First-principles data

intermetallic TiAl3 (space group #47); GGA-PBEsol; density of states within about 0.2 eV of the Fermi level: 0.544 states/eV per atom; shear modulus (Hill average): 73.32 GPa; Young's modulus (Hill average): 178.0 GPa; Poisson's ratio (Hill average): 0.214; longitudinal speed of sound in a polycrystal: 7.754 km/s; transverse speed of sound in a polycrystal: 4.677 km/s [experiment: TiAl3 (tI8, I4/mmm): shear modulus = 93 GPa (polycrystal, average of single-crystal constants); TiAl3 (I4/mmm): Young's modulus = 215 GPa, Poisson's ratio = 0.16 (single crystal)]
Rb2H2S (space group #15), at the lattice parameters of K2H2S; r²SCAN; mean distance to the nearest neighbour: 2.136 Å; mean distance from the Rb site to its 18 nearest neighbours: 3.393 Å
intermetallic Ag3Al (space group #166); HSE06; volume: 17.2 Å³/atom
Mg2HfGeSe6 (space group #146); rMS-RPBEl; volume: 24.0 Å³/atom
8H-SiC (space group P63mc), at 4 GPa; r²SCAN; static dielectric constant: 9.8 [experiment: SiC (4H, P63mc) at ambient pressure: static permittivity = 9.7 (300 K)]
strontium palladium oxide (SrPdO3) (space group #12); r²SCAN; lowest optical phonon at the zone centre (negative if imaginary): 73.89 cm⁻¹; mean electronic relative permittivity: 5.470; long-wavelength refractive index (mean over directions): 2.339
Ti3ZnC2 MAX phase; WC; formation energy: -0.75 eV/atom
lead cadmium tin selenide (PbCdSnSe3) (space group #156), at the lattice parameters of PbCdSnS3; WC; theoretical band gap: 0.00 eV
Li2GeSTe2 (space group #156); r²SCAN+SOC; formation energy: -0.55 eV/atom
MgNiGa (space group I4mm); HSE06; density of states within about 0.2 eV of the Fermi level: 0.265 states/eV per atom; mean Fermi velocity: 8.649 10⁵ m/s; shear modulus (Hill average): 51.55 GPa; Young's modulus (Hill average): 128.2 GPa; elastic constant C11: 137.2 GPa; elastic constant C12: 76.37 GPa
Ag2Al2STeSe2 (space group C2), -1% biaxial strain in the (001) plane; r²SCAN; volume: 24.9 Å³/atom
NbSi2 (space group Cmcm); r²SCAN; lowest optical phonon at the zone centre (negative if imaginary): 113.7 cm⁻¹
intermetallic YAuGa (space group #194); r²SCAN; theoretical band gap: 0.00 eV
gallium aluminum arsenide (Ga4Al3As7) (space group #160); HSE06; theoretical band gap: 1.76 eV
manganese iron nitride (Mn2Fe2N) (space group #123); PBEsol+SOC; density of states within about 0.4 eV of the Fermi level: 1.081 states/eV per atom; largest spin moment on one atom: 2.980 μB; largest orbital moment on one atom, in size: 0.082 μB
thallium sodium copper selenide (TlNaCu2Se2) (space group #164); PET-OMat-S (machine-learned potential) (remark: without LO-TO splitting); highest zone-center phonon: 195 cm-1
ceria (CeO2) (space group #225), under biaxial strain of -1.6% in the (001) plane; PET-OMat-S (machine-learned potential); mean lattice thermal conductivity at 300 K: 15.23 W/(m K); lattice thermal conductivity across the c axis at 300 K: 14.96 W/(m K); lattice thermal conductivity along the c axis at 300 K: 15.77 W/(m K); mean lattice thermal conductivity at 300 K with a single isotope of each element: 15.26 W/(m K) [experiment: unstrained CeO2 (Fm-3m): thermal conductivity = 14.1 W/(m K) (polycrystal, 95% dense, 295 K), thermal conductivity = 11.7 W/(m K) (320 K), thermal conductivity = 10.8 W/(m K) (300 K)]
AuGaSe2 (space group I-42d); HSE06 (remark: doubtful: the gap is so narrow that the bands may be inverted); electron effective mass: 0.04 m_e
hafnium zirconium nitride (Hf2ZrN) (space group #65), uniaxial [010] strain of -1.2%; r²SCAN (remark: without LO-TO splitting); highest zone-center phonon: 620 cm-1
intermetallic ZrMoW4 (space group #216); HSE06 (remark: doubtful: it includes the strain energy of another functional's geometry); formation energy: 0.22 eV/atom
Cd2SeTe (space group #156); r²SCAN; formation energy: -0.65 eV/atom
TiSn3S3Se5 (space group P3m1), -0.8% uniaxial strain along [1-100]; r²SCAN+D3(BJ) (remark: doubtful; without LO-TO splitting); highest zone-center phonon: 339 cm-1
CuAgSi2N2O2 (space group Pm); HSE06; formation energy: -1.30 eV/atom
hexagonal ZnTe (space group #186), (11-20) biaxial strain, ε∥ = +3%, ε⊥ = 0; GLLB-SC; theoretical band gap: 1.39 eV [experiment: ZnTe (P63mc): band gap = 2.3 eV (nanostructure, micro-photoluminescence of single nanowires at room temperature)]
hafnium molybdenum germanide (HfMoGe) (space group #62), under biaxial strain of +1.5% in the (100) plane; r²SCAN (remark: without LO-TO splitting); highest zone-center phonon: 295 cm-1
Ba2InTaO6 (space group Fm-3m); PET-MAD-S 1.6 (machine-learned potential); lowest optical phonon at the zone centre (negative if imaginary): 77.26 cm⁻¹
PrHI2 (space group #194); HSE06+D3(BJ) (remark: doubtful: the run may have ended in a false, metastable or unconverged electronic or spin state); theoretical band gap: 0.00 eV
Al4NP3 (space group #8); r²SCAN; mean distance from Al to its nearest neighbour: 2.064 Å
NiZrF6 (space group R-3); PBEsol+U; largest spin moment on one atom: 1.859 μB
RbLiTeI6 (space group P312); GGA-PBEsol; bulk modulus: 9 GPa
HfGaS (space group P4/nmm); PET-OMAD-S (machine-learned potential); shear modulus (Hill average): 60.09 GPa; Young's modulus (Hill average): 155.8 GPa; elastic constant C11: 186.7 GPa; elastic constant C12: 139.5 GPa; elastic constant C13: 65.34 GPa; elastic constant C33: 237.0 GPa
chalcopyrite ZnSnSb2, under biaxial strain of +3.6% in the (001) plane; PET-OMAD-S (machine-learned potential); volume: 31.8 Å³/atom